Q: What does r2SCAN+rVV10 give for lakargiite (CaZrO3)?
A: The calculated band-gap energy is 4.59 eV.

Q: What does LC-ωPBE give for β-GaS (P6_3/mmc, No. 194) (on the r2SCAN+rVV10 structure)?
A: The calculated band-gap energy is 6.88 eV.
In the lab, it shows a band gap of 2.62 eV (beta, hexagonal layered, single crystal, 10 K, optical transmission).

Q: What does PBE0 give for ZnB12O14(OH)10 (P2_1/c, No. 14)?
A: The calculated band-gap energy is 8.66 eV.

Task: estimate the HSE06 result for RbBiGeS4 (P2_1/c, No. 14).
Answer: calculated band-gap energy 2.93 eV
Experiment gives RbBiGeS4 (monoclinic) a band gap of 2.23 eV.

Q: What does PBE+U give for rhodochrosite (MnCO3)?
A: The calculated band-gap energy is 4.11 eV.

Q: What does r2SCANh give for BiSeI (Pnma, No. 62)?
A: The calculated band-gap energy is 2.35 eV.
Measurements on it find a band gap of 1.31 eV (single crystal, optical measurement).

Task: estimate the BEEF-vdW result for Tl2S (R3).
Answer: calculated band-gap energy 0.56 eV
Experimentally, Tl2S (R3) has a band gap of 1.12 eV (anti-CdI2-type superstructure, optical absorption).

Q: What does HSEsol give for Y-211 (BaY2CuO5)?
A: The calculated band-gap energy is 3.71 eV.

Task: estimate the vdW-DF-cx result for rhombohedral Bi2Se3.
Answer: calculated band-gap energy 0.13 eV
Measurements on it find a band gap of 0.2 eV (trigonal layered, optical measurement).

Task: estimate the PBE0 result for zircon-type TbVO4 (remark: 4f levels left out).
Answer: calculated band-gap energy 5.36 eV

Task: estimate the LDA result for iridarsenite (IrAs2) (P21/c).
Answer: calculated band-gap energy 0.87 eV
In experiments on it, the optical gap is 1.0 eV (300 K, direct, approximate).

Q: What does PBE0 give for Ba3Sr2Ti5O15 (C2/m, No. 12)?
A: The calculated band-gap energy is 4.03 eV.
In experiments on Ba0.6Sr0.4TiO3 (alloy, Pm-3m), the optical gap is 3.1 eV (ceramic, UV-vis absorption).

Q: What does G₀W₀@HSE06 give for B3 AlSb (on the r2SCAN+rVV10 structure)?
A: The calculated band-gap energy is 2.09 eV.
Experiment gives it a band gap of 1.58 eV (zincblende, 300 K).

Q: What does CAM-B3LYP give for Zn2PN3 (Cmc21) (on the r2SCAN structure)?
A: The calculated band-gap energy is 7.41 eV.
As measured, Zn2PN3 (Cmc21) has a band gap of 3.7 eV (powder, diffuse reflectance).

Task: estimate the HSE06, corrected for spin-orbit coupling result for skutterudite IrAs3.
Answer: calculated band-gap energy 0.78 eV

Task: estimate the PBEsol result for alpha-TeO2 (P4_12_12, No. 92).
Answer: calculated band-gap energy 2.86 eV
When TeO2 (P41212) is measured, the band gap is 3.58 eV (powder, 295 K, diffuse reflectance).